Computed values

Mo2O3 (space group Pbca) by r2SCAN+U → bulk modulus K 203 GPa
orthorhombic O32Ru15 (space group Fmmm, #69) by r²SCAN → bulk modulus K 226 GPa
orthorhombic AlB2O6Y (space group Ibam, #72) by r2SCAN+rVV10 → bulk modulus K 134 GPa
tetragonal BCaCoH (space group P4/nmm, #129) by r²SCAN → bulk modulus K 92 GPa
cubic AsCo4O7 (space group F-43m, #216) by r2SCAN+U → bulk modulus K 156 GPa
rhombohedral Cd2H2NiO4 (space group R-3m, #166) by r²SCAN → bulk modulus K 83 GPa
trigonal Fe2RhSnTi2 (space group P-3m1, #164) by r²SCAN → bulk modulus K 152 GPa
hexagonal F3Fe (space group P6/mmm, #191) by r²SCAN → bulk modulus K 85 GPa; vs measured: F3Fe (R-3c): bulk modulus 12 GPa (powder, high-pressure energy-dispersive X-ray diffraction)
hexagonal Fe3Ru4Ta (space group P-6m2, #187) by r²SCAN → bulk modulus K 224 GPa
monoclinic Ge2N2O (space group Cc, #9) by r²SCAN → bulk modulus K 91 GPa
trigonal Bi2FeO6 (space group P-3, #147) by r2SCAN+U → bulk modulus K 144 GPa
triclinic NiSO3·5H2O (space group P1, #1) by r2SCAN+rVV10 → bulk modulus K 40 GPa
orthorhombic CoFe3Ge4La2 (space group C222, #21) by GGA-PBEsol → bulk modulus K 124 GPa
rhombohedral Mg2NbO6Sc (space group R3, #146) by r²SCAN → bulk modulus K 168 GPa
orthorhombic BCoNb (space group Pnma, #62) by r²SCAN → bulk modulus K 272 GPa
SrMnF6 (space group R-3) by r2SCAN+U → bulk modulus K 17 GPa